DFT results

| Compound | Space group | Case | Theory | Result | experiment |
|---|---|---|---|---|---|
| elpasolite Cs2LiLuCl6 | - | - | PET-OMAD-S+D3(BJ) (machine-learned potential) | minimum optical phonon frequency ω_min at the Γ point (imaginary modes negative) -32.41 1/cm | - |
| Co4Hf4Si7 | I4/mmm | +1% uniaxial strain parallel to [001] | DFT-PBEsol | a 12.72 Å; c 5.038 Å; density ρ 9.348 g/cm3; average nearest-neighbour interatomic distance 2.449 Å; minimum distance from Hf to its nearest neighbors 2.678 Å; longest Hf–neighbour distance in the first coordination sphere 3.497 Å | unstrained Co4Hf4Si7 (Co4Zr4Ge7 type, I4/mmm): a = 12.73, c = 5.02 Å |
| ordered SnS0.5Te0.5 | Cm | - | PW91 | volume per atom 29.2 Å3/atom | - |
| Ag2BiPO6 | R3 | -2.4% uniaxial strain along [0001] | DFT (LDA) | strain averaged over the two transverse directions 0.883 % | - |
| CuMn2AsSe4 | Cm | -2% biaxial strain parallel to (001) | DFT-PBEsol | magnetic moment per atom 0.00 μB/atom | - |
| Cd3H4O5 | P-3m1 | - | PBEsol+D3 | ΔEf -1.25 eV/atom | - |
| rock salt ScN | Fm-3m | - | rSCAN | theoretical band-gap energy 0.33 eV | band gap = 0.9 eV |
| CdVO3 | Cmmm | - | MACE-MPA-0 (machine-learned potential) | relative energy E_rel (reference: Cmcm structure) 267.1 meV/atom | - |
| AlBNAs | P-6m2 | - | PBE+D3(BJ) | a 3.254 Å; c 7.108 Å; density ρ 3.228 g/cm3; average nearest-neighbour interatomic distance 1.879 Å | - |
| Ga6AlAs7 | R3m | uniaxial strain ∥ [1-100]: +3%, transverse dimensions constant | DFT (LDA) | theoretical minimum vertical band gap 0.194 eV | - |
| Mn4GaAlB4 | C2/m | - | SevenNet-0 (machine-learned potential) | bulk modulus B0 209 GPa | - |
| TiGe | F-43m | - | DFT-PBE | volume per atom 25.1 Å3/atom | - |
| LaAsSe3 | P21/m | in the unit cell of LaAsS3 | DFT-PBE | theoretical minimum vertical band gap 0.501 eV | - |
| W2CSi | R-3m | - | DFT-r2SCAN | ΔEf 0.15 eV/atom | - |
| Ti4C3N | R-3m | -3% biaxial strain parallel to (0001), zero out-of-plane strain | DFT-PBE | average nearest-neighbour interatomic distance 2.100 Å; minimum distance from C to its nearest neighbors 2.086 Å; longest C–neighbour distance in the first coordination sphere 2.136 Å | - |
| B2 ScRu | Pm-3m | - | DFT-r2SCAN | density ρ 7.404 g/cm3; average nearest-neighbour interatomic distance 2.771 Å; a 3.199 Å; average distance from the Sc site to its 8 nearest neighbors 2.771 Å | density = 7.4 g/cm³ (B2), a = 3.203 Å (experimental lattice constant quoted from earlier work) |
| BaSrZr2O6 | Pmm2 | -1% uniaxial strain along [100] | DFT-PBEsol | E_strain 1.354 meV/atom; uniaxial stress (tension positive) -2.773 GPa | - |
| CaCu5-type YCu5 | - | - | DFT-PBEsol | density ρ 7.855 g/cm3; average nearest-neighbour interatomic distance 2.536 Å; a 4.967 Å; c 4.023 Å; mean first-shell distance ⟨R⟩ for the Cu site 2.475 Å | a = 5.005, c = 4.097 Å (diffraction) |
| Cd2MgS3 | I-4m2 | - | PET-OMat-S+D3(BJ) (machine-learned potential) | volume per atom 24.2 Å3/atom | - |
| ordered SnS1.5Se0.5 | P21/m | -0.75% biaxial strain parallel to (001) | PBE+D3(BJ) | a 6.373 Å; lattice constant b 3.685 Å; c 11.81 Å; density ρ 4.941 g/cm3; average nearest-neighbour interatomic distance 2.599 Å; minimum distance from Se to its nearest neighbors 2.694 Å | - |
| C | Fd-3m | - | WC | volume per atom 5.8 Å3/atom | volume = 5.67 Å³/atom (293 K, diffraction) |
| TaWCrC | P-3m1 | -1.2% uniaxial strain parallel to [0001] | optB88-vdW | volume per atom 13.1 Å3/atom | - |
| MnCo3Ge2 | Pnma | - | DFT-PBE | ΔEf -0.14 eV/atom | - |
| Cs2LiAlH6 | Fm-3m | - | SevenNet-l3i5 (machine-learned potential) | ΔEf -0.18 eV/atom | - |